DFT results

Pb₂ZrSnO₆ in P4/mmm / DFT-PBE (remark: without LO-TO splitting) / highest phonon wavenumber at q = 0 (without LO–TO splitting) 706 cm-1
Mg₂CdPAs in P3m1 / DFT-PBE (remark: without LO-TO splitting) / highest phonon wavenumber at q = 0 (without LO–TO splitting) 288 cm-1
cubic tungstia, -0.5% uniaxial strain along [110] / DFT-PBE (remark: without LO-TO splitting) / highest phonon wavenumber at q = 0 (without LO–TO splitting) 576 cm-1
ordered GaP₀.₅As₀.₂₅Sb₀.₂₅ in Pmm2 / SevenNet-0+D3(BJ) (machine-learned potential) (remark: without LO-TO splitting) / highest phonon wavenumber at q = 0 (without LO–TO splitting) 332 cm-1
CGe₂Si₇ in R3m / GFN1-xTB (tight binding) (remark: without LO-TO splitting) / highest phonon wavenumber at q = 0 (without LO–TO splitting) 648 cm-1
ordered Mg₀.₈Zn₀.₂O in Immm / SevenNet-l3i5+D3(BJ) (machine-learned potential) (remark: without LO-TO splitting) / highest phonon wavenumber at q = 0 (without LO–TO splitting) 602 cm-1
Li₂AuGa in F4̄3m / DFT-PBE (remark: without LO-TO splitting) / highest phonon wavenumber at q = 0 (without LO–TO splitting) 382 cm-1
ordered Ba₀.₅Ca₀.₅MnO₃ in P4/mmm / PET-OMat-S (machine-learned potential) (remark: not the ground state; without LO-TO splitting) / highest phonon wavenumber at q = 0 (without LO–TO splitting) 529 cm-1
SrTiO3 in P4mm, +1.6% biaxial strain in the (001) plane / rigid-ion Morse (force field) (remark: without LO-TO splitting) / highest phonon wavenumber at q = 0 (without LO–TO splitting) 696 cm-1; vs experiment: unstrained SrTiO3 (cubic perovskite, Pm-3m): highest zone-centre phonon 546 cm⁻¹ (earlier experimental reports)
double perovskite MgPb₂TeO₆ in Fm3̄m, +1% biaxial strain in the (001) plane / CHGNet 0.3.0 (machine-learned potential) (remark: without LO-TO splitting) / highest phonon wavenumber at q = 0 (without LO–TO splitting) 700 cm-1; vs experiment: unstrained MgPb2TeO6 (Fm-3m): highest zone-centre phonon 761 cm⁻¹ (powder, Raman)
hafnium silicon telluride, 2D sheet, +0.5% biaxial strain in its plane / DFT-r2SCAN (remark: without LO-TO splitting) / highest phonon wavenumber at q = 0 (without LO–TO splitting) 329 cm-1
Al₃P₂As in Imm2 / DFT (LDA) (remark: without LO-TO splitting) / highest phonon wavenumber at q = 0 (without LO–TO splitting) 440 cm-1
ScTaO4 in Cmc21 / SevenNet-0 (machine-learned potential) (remark: without LO-TO splitting) / highest phonon wavenumber at q = 0 (without LO–TO splitting) 925 cm-1
Sr₂OBr₂ in Cmmm / SevenNet-0+D3(BJ) (machine-learned potential) (remark: without LO-TO splitting) / highest phonon wavenumber at q = 0 (without LO–TO splitting) 370 cm-1
ordered Cd₀.₅Hg₀.₅I₂ in P4̄m2, -1.5% biaxial strain in the (001) plane / PBE+D3 (remark: without LO-TO splitting) / highest phonon wavenumber at q = 0 (without LO–TO splitting) 169 cm-1
ordered Mg₀.₅Zn₀.₅O in P3̄m1, -2.4% uniaxial strain along [11-20] / rigid-ion Morse (force field) (remark: without LO-TO splitting) / highest phonon wavenumber at q = 0 (without LO–TO splitting) 731 cm-1
wurtzite cadmium(II) telluride in P6₃mc, +1.6% biaxial strain in the (0001) plane / WC (remark: without LO-TO splitting) / highest phonon wavenumber at q = 0 (without LO–TO splitting) 148 cm-1; vs experiment: unstrained CdTe (F-43m): highest zone-centre phonon 141 cm⁻¹ (Raman scattering)
rock-salt lead monotelluride in Fm3̄m / MACE-MPA-0 (machine-learned potential) (remark: without LO-TO splitting) / highest phonon wavenumber at q = 0 (without LO–TO splitting) 33 cm-1; vs experiment: highest zone-centre phonon 25.81 cm⁻¹ (rocksalt, single crystal, 100 K, inelastic neutron scattering)
hafnium chloronitride in R3̄m / MACE-MPA-0+D3(BJ) (machine-learned potential) (remark: without LO-TO splitting) / highest phonon wavenumber at q = 0 (without LO–TO splitting) 610 cm-1; vs experiment: highest zone-centre phonon 633 cm⁻¹ (Raman spectroscopy)
ordered BaZr₀.₅Ti₀.₅O₃ in Fm3̄m, +1.5% biaxial strain in the (001) plane, other dimensions held / DFT-PBEsol (remark: without LO-TO splitting) / highest phonon wavenumber at q = 0 (without LO–TO splitting) 745 cm-1
ordered In₀.₂₅Ga₀.₂₅Al₀.₅P in P3m1, +1.5% biaxial strain in the (0001) plane / DFT-PBEsol (remark: without LO-TO splitting) / highest phonon wavenumber at q = 0 (without LO–TO splitting) 432 cm-1
InGaAs2 in P3m1, +1.5% biaxial strain in the (11-20) plane, other dimensions held / PET-OMat-S+D3(BJ) (machine-learned potential) (remark: without LO-TO splitting) / highest phonon wavenumber at q = 0 (without LO–TO splitting) 230 cm-1
In₃AsSb₂ in I4̄m2 / DFT-PBEsol (remark: without LO-TO splitting) / highest phonon wavenumber at q = 0 (without LO–TO splitting) 193 cm-1
GeSi₂ in P3m1 / GFN1-xTB (tight binding) (remark: without LO-TO splitting) / highest phonon wavenumber at q = 0 (without LO–TO splitting) 438 cm-1
Y2MnFeO6 in P-6m2 / PET-OMat-S (machine-learned potential) (remark: not the ground state; without LO-TO splitting) / highest phonon wavenumber at q = 0 (without LO–TO splitting) 713 cm-1
B2 ruthenium monoaluminide, -3% uniaxial strain along [001] / PET-OMAD-S (machine-learned potential) (remark: without LO-TO splitting) / highest phonon wavenumber at q = 0 (without LO–TO splitting) 326 cm-1
Nb₆WC₂O₅ in P3m1 / PET-OMAD-S (machine-learned potential) (remark: without LO-TO splitting) / highest phonon wavenumber at q = 0 (without LO–TO splitting) 669 cm-1
alpha-sodium aluminum dioxide / DFT-PBE (remark: without LO-TO splitting) / highest phonon wavenumber at q = 0 (without LO–TO splitting) 651 cm-1
CuScO2 in P63/mmc, on the lattice of CuGaO2 / DFT-PBE (remark: without LO-TO splitting) / highest phonon wavenumber at q = 0 (without LO–TO splitting) 793 cm-1
vanadium(IV) selenide, 2D sheet / DFT-PBE (remark: without LO-TO splitting) / highest phonon wavenumber at q = 0 (without LO–TO splitting) 340 cm-1
ordered Ge₀.₂₅Si₀.₇₅ in P3m1, +2% biaxial strain in the (10-10) plane / GFN1-xTB (tight binding) (remark: without LO-TO splitting) / highest phonon wavenumber at q = 0 (without LO–TO splitting) 429 cm-1; vs experiment: Ge0.25Si0.75 (diamond-type random alloy, Fd-3m): highest zone-centre phonon 502 cm⁻¹ (film, 300 K, Raman scattering)
Al2PAs in R3m / PET-OMat-S+D3(BJ) (machine-learned potential) (remark: without LO-TO splitting) / highest phonon wavenumber at q = 0 (without LO–TO splitting) 449 cm-1